ThZnGe in P63/mmc, No. 194 / GGA-PBE / energy of formation: -0.6 eV/atom
Zn3Al2Te6 in P31m, No. 157 / HSEsol / calculated least direct gap: 2.55 eV / density: 5.18 g/cm³ / energy above competing phases: 26 meV/atom
ordered Ga0.5Al1.5O3 in R3, No. 146 / GGA-PBE / volume: 9 Å³/atom
Sc2Ni2SnTe in P-4m2, No. 115 / GGA-PBE / energy of formation: -0.8 eV/atom
cubic RbBH4 in F-43m / r²SCAN / volume: 14 Å³/atom
V3Re in Fm-3m, No. 225 / r²SCAN (remark: the magnetic order is undecided) / net moment: 0.0 μB/atom
MgGeO2(OH)2 in Pm, No. 6 / r²SCAN / density: 4.30 g/cm³ / energy above competing phases: 32 meV/atom / cohesive energy: 4.54 eV/atom
Au3In8Pb in Pm-3m, No. 221 / r²SCAN / density: 9.24 g/cm³ / cohesive energy: 2.88 eV/atom / states at Fermi level: 0.30 per eV per atom
NbFeB in P-62m / r²SCAN / bulk modulus: 239 GPa
Ca2MgP2 in Cmc21, No. 36 / r²SCAN / energy of formation: -1.2 eV/atom
hexagonal CsVCl3 in P63/mmc, No. 194 / GGA-PBE / largest atomic moment: 2.27 μB / magnetisation: 0.00 T / lead of parallel spins over the best other order: -197 meV per magnetic atom; vs measured: ordered moment = 1.97 μB (for V, extrapolated to 0 K, by neutron scattering)
Ba2Ni3Sb4 in Ibam, No. 72 / r2SCAN+rVV10 / net moment: 0.0 μB/atom
TbCrO3 in Pnma / r2SCAN+U / energy of formation: -3.2 eV/atom
ordered InSe0.5S0.5 in R3m, No. 160 / r²SCAN / density: 4.86 g/cm³ / energy above competing phases: 7 meV/atom / cohesive energy: 3.26 eV/atom
YNi12 in I4/mmm, No. 139, transition: Curie / PBE force theorem, Monte Carlo / Curie temperature by the force theorem: 213 K
K2AgCeBr6 in Fm-3m, No. 225 / r²SCAN / calculated band gap: 1.1 eV
RbK3S2 in P4mm / GW (G0W0 from r2SCAN) / calculated band gap: 4.1 eV
LiZrRhPb in F-43m, No. 216 / r2SCAN with spin-orbit coupling / spin splitting at the valence edge in r2SCAN: 4 meV / Rashba coefficient of the valence edge in r2SCAN: 0.07 eV Å / spin splitting at the conduction edge in r2SCAN: 28 meV / Rashba coefficient of the conduction edge in r2SCAN: 0.25 eV Å / share of the conduction edge's spins on one axis in r2SCAN: 50 %
PbHf2O5 in C2/m / r²SCAN / energy of formation: -3.1 eV/atom
MgZnO2 in P4/mmm / HSE06 / calculated least direct gap: 4.70 eV; vs measured: MgZnO2 (alloy, P63mc): band gap = 4.5 eV (film)
NaYSe2 in P2/m, No. 10 / r²SCAN / density: 4.47 g/cm³ / energy above competing phases: 56 meV/atom / cohesive energy: 4.50 eV/atom
La2ZnSi2 in P63/mmc, No. 194 / r²SCAN / energy of formation: -0.7 eV/atom
ordered Cs2SnI3.5Br2.5 in Pm, No. 6 / r2SCAN+rVV10 / density: 4.72 g/cm³ / energy above competing phases: 9 meV/atom / cohesive energy: 2.76 eV/atom
Ba3Ir2O9 in R-3m, No. 166, transition: Néel / r2SCAN linear response / Curie-Weiss temperature by linear response: -522 K / magnon bandwidth by linear response: 91 meV / magnon speed by linear response: 47.5 km/s
Ba3UAs4 in I-43m / GGA-PBE / density: 6.15 g/cm³ / energy above competing phases: 329 meV/atom / cohesive energy: 3.65 eV/atom / states at Fermi level: 0.67 per eV per atom
SrLaNiO4 in Cmmm, No. 65 / r²SCAN / energy above competing phases: -21 meV/atom
Ba2CoFeO6 in R-3m, No. 166 / r2SCAN+U / calculated least direct gap: 0.85 eV
Gd2Ni2Pb in Cmmm / r²SCAN / volume: 21 Å³/atom
BaSi2O2N2 in P21, No. 4 / r²SCAN / energy of formation: -2.3 eV/atom
KBiP2Se6 in P21 / PBE+D3 / net moment: 0.0 μB/atom
Mn3NiBi3 in R3m, No. 160 / r²SCAN / net moment: 1.7 μB/atom
TlMo3S3 in P63/m, No. 176 / HSE06 / net moment: 0.0 μB/atom